Lattice constant c: theory against experiment

Pd5CdSe (P4/mmm). Experiment gives 7.005 Å (powder XRD). Calculations give 6.985 Å with DFT-PBEsol, 7.128 Å with DFT-PBE and 7.078 Å with DFT-r2SCAN.

Fe2Ge3 (P-4c2). In the lab it is 8.953 Å (single crystal, 298 K, single-crystal X-ray diffraction). Calculations give 8.777 Å with DFT (LDA), 8.887 Å with DFT-r2SCAN and 9.111 Å with DFT-HSE06.

LaCdAsO (P4/nmm). Experiment gives 9.23 Å. Calculations give 9.303 Å with DFT-HSE06.

Na2LiAu3 (P63/mmc). In the lab it is 8.674 Å (ordered MgZn2 type). Calculations give 8.638 Å with DFT-r2SCAN.

Er5Ni2In (I4/mcm). Experiment gives 13.233 Å (polycrystal, powder XRD). Calculations give 13.28 Å with DFT-PBE.

YbPd5Al2 (I4/mmm). In the lab it is 14.592 Å (polycrystal, Guinier powder X-ray diffraction). Calculations give 14.66 Å with DFT-PBEsol.

zircon LuVO4. In the lab it is 6.231 Å (zircon), 6.231 Å (powder XRD at ambient conditions), 6.232 Å (zircon type) and 6.21 Å (ZrSiO4 type). Calculations give 6.21 Å with DFT-HSE06, 6.192 Å with SCAN and 6.257 Å with DFT-PBE.

YBaCuFeO5 (P4mm). In the lab it is 7.656 Å, 7.663 Å (powder XRD) and 7.64 Å. Calculations give 7.361 Å with DFT (LDA), 7.815 Å with DFT-PBE and 7.543 Å with DFT-PBEsol.

YMnSi (P4/nmm). Experiment gives 7.152 Å (powder X-ray diffraction) and 7.15 Å (powder). Calculations give 7.292 Å with DFT-r2SCAN, 7.233 Å with r2SCAN+D3(BJ) and 7.067 Å with DFT-PBEsol.

AlB2 (P6/mmm). In the lab it is 3.253 Å, 3.26 Å (AlB2 type) and 3.257 Å (C32). Calculations give 3.287 Å with DFT-PBE, 3.259 Å with DFT-PBEsol and 3.263 Å with DFT-r2SCAN.

ψ-Au3In2. Experiment gives 5.659 Å (X-ray diffraction). Calculations give 5.761 Å with DFT-PBE, 5.662 Å with DFT-PBEsol and 5.738 Å with DFT-r2SCAN.

V-phase Nb4Ni4Si7. Measurements give 4.988 Å (Co4Zr4Ge7 type). Calculations give 5.019 Å with DFT-PBE.

LaNi3 (R-3m). Measurements give 25.09 Å (hexagonal) and 25.106 Å. Calculations give 24.63 Å with DFT-PBEsol.

UFe4Al8 (I4/mmm). Measurements give 5.03 Å (295 K), 5.036 Å (ThMn12 type) and 5.039 Å (ThMn12 type). Calculations give 4.947 Å with DFT-PBEsol.

RbMoPO5Cl (P4/nmm). Experiment gives 7.459 Å (tetragonal, 293 K, single crystal XRD). Calculations give 7.514 Å with DFT-r2SCAN.

8H-ZnS. Experiment gives 24.96 Å (8H). Calculations give 25.16 Å with DFT-PBE, 24.91 Å with DFT-r2SCAN and 24.77 Å with DFT-PBEsol.